Calculated properties

HfTi$_3$Si$_2$C$_6$ (space group P3m1, No. 156) by optB88-vdW -> formation energy per atom -0.24 eV atom⁻¹
Y$_2$AlGaN$_4$ (space group C2/m, No. 12) by DFT-r2SCAN -> formation energy per atom -1.20 eV atom⁻¹
Ti$_6$AuPd (space group Pm$\bar{3}$, No. 200) by DFT-HSE06 -> formation energy per atom -0.35 eV atom⁻¹
MgHfCu$_4$ (space group F$\bar{4}$3m, No. 216) by PET-MAD-S 1.6 (machine-learned potential) -> formation energy per atom -0.15 eV atom⁻¹
LaMo$_2$Sn$_2$C (space group P4/mmm, No. 123) by DFT-PBEsol -> formation energy per atom -0.23 eV atom⁻¹
HfPtNiCu (space group F-43m) by PET-OMat-S (machine-learned potential) -> formation energy per atom -0.55 eV atom⁻¹
Mn$_4$Rh$_4$BiSb$_3$ (space group P$\bar{4}$3m, No. 215) by AM05 (remark: doubtful: it includes the strain energy of another functional's geometry) -> formation energy per atom -0.12 eV atom⁻¹
TiNbC (space group I41md) by SevenNet-l3i5 (machine-learned potential) -> formation energy per atom -0.58 eV atom⁻¹
Sc$_4$ZrTiIn$_6$ (space group I4/mmm, No. 139) by WC (remark: doubtful: it includes the strain energy of another functional's geometry) -> formation energy per atom -0.41 eV atom⁻¹
Rb$_2$YbCl$_4$ (space group I4/mmm, No. 139) by PET-OMat-S (machine-learned potential) -> formation energy per atom -2.04 eV atom⁻¹
Ti$_3$TaC$_2$ (space group R$\bar{3}$m, No. 166) by DFT-r2SCAN -> formation energy per atom -0.74 eV atom⁻¹
Zr2V3Mn (space group R-3m) by PET-OMat-S (machine-learned potential) -> formation energy per atom -0.12 eV atom⁻¹
SrYCd4 (space group I-4m2) by r2SCAN+SOC -> formation energy per atom -0.24 eV atom⁻¹
BaCuBSe$_3$ (space group C2/m, No. 12) by DFT-HSE06 -> formation energy per atom -0.89 eV atom⁻¹
CoAs$_2$O$_6$ (space group P$\bar{3}$1m, No. 162) by RPA@r2SCAN (remark: not the ground state) -> formation energy per atom -1.44 eV atom⁻¹
Mo$_2$Ni$_4$Al$_3$Ga$_3$ (space group I4/mmm, No. 139) by BEEF-vdW -> formation energy per atom -0.34 eV atom⁻¹
Be4Te3O (space group P-43m) by MACE-MPA-0 (machine-learned potential) -> formation energy per atom -0.64 eV atom⁻¹
BaSrZn$_4$In$_2$Ga$_2$ (space group Amm2, No. 38) by DFT-r2SCAN -> formation energy per atom -0.37 eV atom⁻¹
AgAuBr$_3$Cl (space group Cc, No. 9) by SevenNet-0+D3(BJ) (machine-learned potential) -> formation energy per atom -0.44 eV atom⁻¹
Heusler FeCo$_2$Ga by DFT-PBEsol -> formation energy per atom -0.24 eV atom⁻¹ [observed: formation enthalpy -0.267 eV per atom (give or take 0.027, at 298 K, by direct synthesis calorimetry)]
SrCa$_2$P$_2$ (space group P$\bar{3}$m1, No. 164) by DFT (LDA) (remark: doubtful: it includes the strain energy of another functional's geometry) -> formation energy per atom -1.19 eV atom⁻¹
CaAl2C2 (space group P-3m1) by DFT (LDA) -> formation energy per atom -0.32 eV atom⁻¹
TiIr5P (space group P4/mmm) by vdW-DF-C09 -> formation energy per atom -0.55 eV atom⁻¹
Hf$_2$PdCu$_3$ (space group P4mm, No. 99) by DFT-HSE06 (remark: doubtful: it includes the strain energy of another functional's geometry) -> formation energy per atom -0.36 eV atom⁻¹
Ca2Mg3Cu (space group R-3m) by DFT-PBEsol -> formation energy per atom -0.06 eV atom⁻¹
Ca$_2$IrGaN (space group P4/mmm, No. 123) by vdW-DF3-opt1 -> formation energy per atom -0.70 eV atom⁻¹
Pt2CuAu (space group I4/mmm) by DFT-r2SCAN -> formation energy per atom -0.02 eV atom⁻¹
WRh (space group P4/mmm) by PET-OMAD-S (machine-learned potential) -> formation energy per atom -0.16 eV atom⁻¹
Ca$_3$Ta$_2$O$_8$ (space group R$\bar{3}$m, No. 166) by DFT (LDA) (remark: doubtful: it includes the strain energy of another functional's geometry) -> formation energy per atom -3.23 eV atom⁻¹
Ta$_5$WN$_6$ (space group P$\bar{6}$, No. 174) by PET-OMAD-S (machine-learned potential) -> formation energy per atom -1.15 eV atom⁻¹
MnFeAuC (space group P2/m, No. 10) by DFT (LDA) (remark: doubtful: it includes the strain energy of another functional's geometry) -> formation energy per atom 0.04 eV atom⁻¹
BaAuCd$_3$ (space group I4mm, No. 107) by MS0 -> formation energy per atom -0.43 eV atom⁻¹